[HSE06] orthorhombic AgMnTiS4 [Imma, No. 74], neutral Mn interstitial, calculated in a cell of 28 atoms: electronic density of states near the Fermi level (within about 0.4 eV) = 0.167 states/eV per atom, spin polarisation in the vicinity of the Fermi level = 8.53 %, total spin moment ms of the cell = 5.32 Bohr magnetons, largest local magnetic moment (spin contribution) = 4.237 Bohr magnetons
[r²SCAN+SOC] orthorhombic NbMoPt2Al4 [Pmm2, No. 25], neutral Pt-site vacancy (next to 6 Al, 4 Nb and 2 Pt), calculated in a cell of 32 atoms: electronic density of states near the Fermi level (within about 0.4 eV) = 0.518 states/eV per atom
[optPBE-vdW] cubic PdNi7 [Fm-3m, No. 225], Pd-site Au, 1 in every 4 substituted: electronic density of states near the Fermi level (within about 0.4 eV) = 1.519 states/eV per atom, largest local magnetic moment (spin contribution) = 0.672 Bohr magnetons
[r²SCAN+rVV10] Ti3FeS6 [P-31c], neutral Fe interstitial, 40-atom cell: electronic density of states near the Fermi level (within about 0.4 eV) = 0.510 states/eV per atom, spin polarisation in the vicinity of the Fermi level = -50.60 %, total spin moment ms of the cell = 17.9 Bohr magnetons, largest local magnetic moment (spin contribution) = 3.438 Bohr magnetons
[rVV10] monoclinic Ge3Sb2Se2Te4 [Cm, No. 8], neutral Sb antisite on the Se site (site 1 of 2), calculated in a cell of 33 atoms (remark: doubtful: it relaxed to a cell whose proportions differ from the given one's by over 8%): electronic density of states near the Fermi level (within about 0.4 eV) = 0.203 states/eV per atom
[LDA] tetragonal ZrIrIn5 [P4/mmm, No. 123], neutral Zr-site vacancy, calculated in a cell of 28 atoms: electronic density of states near the Fermi level (within about 0.4 eV) = 0.374 states/eV per atom
[r2SCAN] monoclinic IrCo2Cu2Al5 [C2/m, No. 12], Al-site Ga (next to 3 Al, 3 Co, 3 Cu and 2 Ir), 1 in every 15 substituted: electronic density of states near the Fermi level (within about 0.4 eV) = 0.451 states/eV per atom
[r²SCAN+SOC] cubic Mg2RhAu [Fm-3m, No. 225], neutral Rh antisite on the Au site, calculated in a cell of 32 atoms: electronic density of states near the Fermi level (within about 0.4 eV) = 0.320 states/eV per atom
[BEEF-vdW] trigonal Pd13Tl9 [P-3m1, No. 164], neutral Pd-site vacancy (site 4 of 4), calculated in a cell of 44 atoms: electronic density of states near the Fermi level (within about 0.4 eV) = 0.378 states/eV per atom
[r2SCAN] tetragonal Ti2Ag [I4/mmm, No. 139], Ag-site Hf, 1 in every 9 substituted: electronic density of states near the Fermi level (within about 0.4 eV) = 0.821 states/eV per atom
[r2SCAN] Nb4AlC2 [Cmcm], Ge substituting for Al, 1 in 4: electronic density of states near the Fermi level (within about 0.4 eV) = 0.399 states/eV per atom
[HISS] TiRh4Zn2Ge [P4/mmm], Al substituting for Ge, 1 in 4: electronic density of states near the Fermi level (within about 0.4 eV) = 0.173 states/eV per atom
[rSCAN] tetragonal MgPt5As [P4/mmm, No. 123]: electronic density of states near the Fermi level (within about 0.4 eV) = 0.412 states/eV per atom
[HSE06] Fe15GaGe4 [P4/mmm], Si substituting for Ge (site 2 of 2), 25% Si: electronic density of states near the Fermi level (within about 0.4 eV) = 0.337 states/eV per atom, spin polarisation in the vicinity of the Fermi level = -24.84 %, total spin moment ms of the cell = 42.52 Bohr magnetons, largest local magnetic moment (spin contribution) = 3.050 Bohr magnetons
[HSE06] trigonal AgAu11Zn6Ga12 [P31m, No. 157]: electronic density of states near the Fermi level (within about 0.4 eV) = 0.314 states/eV per atom
[vdW-DF2] tetragonal Zr4NiZn3 [P4/mmm, No. 123], Zn-site Hg (site 2 of 2), 1 in every 12 substituted: electronic density of states near the Fermi level (within about 0.4 eV) = 0.846 states/eV per atom
[r²SCAN+rVV10+SOC] trigonal NbWTe4 [P-3m1, No. 164]: electronic density of states near the Fermi level (within about 0.4 eV) = 0.443 states/eV per atom
[HSE12] tetragonal ScCrO4 [I4_1/amd, No. 141], Cr-site Mn, 1 in every 6 substituted: electronic density of states near the Fermi level (within about 0.4 eV) = 0.000 states/eV per atom, total spin moment ms of the cell = 7 Bohr magnetons, largest local magnetic moment (spin contribution) = 1.671 Bohr magnetons
[N12] cubic Ta2WRu [Fm-3m, No. 225] (remark: doubtful): electronic density of states near the Fermi level (within about 0.4 eV) = 0.469 states/eV per atom
[PBEsol] trigonal Nb3WAl2C2 [P3m1, No. 156], neutral W interstitial, calculated in a cell of 32 atoms: electronic density of states near the Fermi level (within about 0.4 eV) = 0.415 states/eV per atom
[r²SCAN+D3(BJ)-ATM] orthorhombic Mg2Pd3Cu3 [Pmmm, No. 47], neutral Cu-site vacancy (next to 4 Cu, 4 Mg and 4 Pd), calculated in a cell of 32 atoms: electronic density of states near the Fermi level (within about 0.4 eV) = 0.258 states/eV per atom
[optPBE-vdW] tetragonal La3Sn4Bi [I4/mcm, No. 140], Sn-site Pb, 1 in every 16 substituted: electronic density of states near the Fermi level (within about 0.4 eV) = 0.599 states/eV per atom
[HSE06] orthorhombic La2TiIr4Ge3 [C222, No. 21]: electronic density of states near the Fermi level (within about 0.4 eV) = 0.474 states/eV per atom
[r2SCAN] PrVO3 [Pm-3m]: electronic density of states near the Fermi level (within about 0.4 eV) = 0.885 states/eV per atom, spin polarisation in the vicinity of the Fermi level = 99.60 %, largest local magnetic moment (spin contribution) = 2.094 Bohr magnetons; vs experiment: PrVO3 (P21/c): ordered moment = 1.62 μB (single crystal, for Pr, 10 K, single-crystal neutron diffraction)